Computed values

When CaTeO4 (P6222) is calculated with MACE-MPA-0 (machine-learned potential), the volume is 19.0 Å³ per atom. In experiments on CaTeO4 (Pna21), the volume is 16.87 Å³/atom (293 K, diffraction). We ran PBEsol+U on ScAg (Pm-3m) (at the lattice parameters of LaAg) and found that its density of states within about 0.2 eV of the Fermi level is 1.129 states/eV per atom. We ran DFT (PBEsol) on LuRe2SiC (Cmcm) and found that its density of states within about 0.2 eV of the Fermi level is 0.432 states/eV per atom. When PbRu2SnO6 (P4/mmm) is calculated with r2SCAN+rVV10, the spin polarisation near the Fermi level is -31.01 %.